CaMgPtGa (space group Cmc2_1); r2SCAN; number of 5d electrons per platinum atom in filled states: 9.3; normalized first moment of the occupied Pt 5d projected density of states about E_F: -3.48 eV; number of 4s electrons per gallium atom in filled states: 1.5; normalized first moment of the occupied Ga 4s projected density of states about E_F: -6.36 eV; number of 4p electrons per gallium atom in filled states: 3.0; normalized first moment of the occupied Ga 4p projected density of states about E_F: -2.49 eV
C5H4CuO4 (space group P4_12_12); r²SCAN+rVV10; largest spin magnetic moment in an atom-centered sphere: 0.67 μ_B; splitting between spin-up and spin-down bands averaged over the top 1 eV of filled states: 0.006 eV; splitting between spin-up and spin-down bands averaged over the bottom 1 eV of empty states: 0.00 eV; energy change from the most favourable altermagnetic order to the most favourable competing order: 0.0 meV per magnetic atom
Mg4Se3S (space group Pm-3m); r2SCAN; number of 4p electrons per selenium atom in filled states: 5.4; DOS-weighted average of E − E_VBM over occupied Se 4p states: -2.11 eV; number of 3p electrons per sulfur atom in filled states: 5.4; DOS-weighted average of E − E_VBM over occupied S 3p states: -1.98 eV
Mg5Ag4Al (space group P4/mmm); r2SCAN; ratio of absorption cross-section to particle volume for a small sphere suspended in water at wavelengths of 400 to 700 nm: 8.9 μm²/μm³; ratio of absorption cross-section to particle volume for a small sphere suspended in water at wavelengths of 700 to 1350 nm: 2.4 μm²/μm³
K2NiCl3F (space group Immm); r²SCAN+U; conduction-band effective mass along b: 11 m_e; electron effective mass along [100]: 12 m_e; conduction-band effective mass along c: 29 m_e
Na2Ti4O9 (sodium tetratitanate) (space group C2/m); HSE06; calculated bandgap energy: 4.79 eV
TlAgPuTe3 (space group Cmcm); r²SCAN+rVV10; mean Bader atomic volume of thallium: 30.5 Å^3; mean Bader atomic volume of silver: 21.6 Å^3; mean Bader atomic volume of plutonium: 21.8 Å^3; mean Bader atomic volume of tellurium: 38.0 Å^3
AgCuS4 (space group P2/c); r2SCAN; CIE 1976 lightness: 54; colour parameter a*: 22; b* value: 2; C*: 22
ZnC4O4·2H2O (space group C2/c); r2SCAN; bulk/shear modulus ratio: 2.74; longitudinal acoustic velocity: 4.86 km s⁻¹; shear sound velocity: 2.41 km s⁻¹; average speed of sound: 2.70 km s⁻¹; T_D: 372 K; amorphous limit of the lattice thermal conductivity: 1.1 W/m·K
ZnP4 (zinc tetraphosphide) (space group P4_12_12); r²SCAN+SOC; spin-splitting energy ΔE (VB): 7 meV; magnitude of the conduction-band spin splitting: 4 meV
CoIn2 (space group P4/mmm); r2SCAN; magnetization M: 0.04 μ_B/atom
TiNi (titanium nickelide) (space group P31m); r2SCAN; mean atomic volume: 13.3 A^3/atom; vs expt.: TiNi (P21/m): volume 13.64 Å³/atom (diffraction)
PrMgSn (space group Pnma), 119Sn Mössbauer parameters; r2SCAN; tin isomer shift referenced to SnO2 or CaSnO3: 1.79 mm/s; QS(Sn): -0.96 mm/s; electric field gradient (EFG) V_zz at tin nuclei: 11.6 ×10²¹ V/m²; Sn-site field-gradient asymmetry parameter: 0.13
Mn2CrSi (space group Fm-3m); r2SCAN; ratio of absorption cross-section to particle volume for a small sphere suspended in water at wavelengths of 400 to 700 nm: 12 μm²/μm³; ratio of absorption cross-section to particle volume for a small sphere suspended in water at wavelengths of 700 to 1350 nm: 6.0 μm²/μm³
Ce3Pu2TaN6 (space group C2/m); r2SCAN; saturation magnetic polarisation J_s: 0.019 T; spin polarization ratio at the Fermi level: -2 %
YCuZrS4 (space group Imma); r²SCAN+SOC; spin-splitting energy ΔE (VB): 0.00 meV; spin-splitting coefficient α_VB: 0.00 eV Å; magnitude of the conduction-band spin splitting: 0.00 meV; SOC-induced spin-splitting parameter α (conduction band): 0.00 eV Å
Y2RuAlC (space group P4/mmm); r2SCAN; mean atomic volume: 19.1 A^3/atom
Sr3Mg2Ag4 (space group C2/m); r2SCAN; bulk modulus: 37 GPa
TbZn2 (space group Imma); r2SCAN; 44 component of the elastic stiffness tensor in Voigt notation: 39.1 GPa; 55 component of the elastic stiffness tensor in Voigt notation: 55.2 GPa; 66 component of the elastic stiffness tensor in Voigt notation: 38.9 GPa
Sc2RuGa3 (space group P6_3/mmc); r2SCAN; imaginary dielectric function ε_2 (interband only) at 3 eV: 16; imaginary dielectric function ε_2 (interband only) at 5 eV: 10
V3Rh (space group Cmcm); r2SCAN; first-neighbor distance r(V–V): 2.53 Å; first-neighbor distance r(V–Rh): 2.59 Å
CsKSnI4 (space group I4mm); r²SCAN+rVV10; E_form: -1.17 eV/atom
BaMg4Sn3 (space group P4/mmm); r2SCAN; ρλ along the worst axis: 167 ×10⁻¹⁶ Ω m²
Zr3Ir2PdZn3 (space group P-62m); r2SCAN; mean Bader atomic volume of zirconium: 13.7 Å^3; mean Bader atomic volume of iridium: 24.1 Å^3; mean Bader atomic volume of palladium: 20.2 Å^3; mean Bader atomic volume of zinc: 14.7 Å^3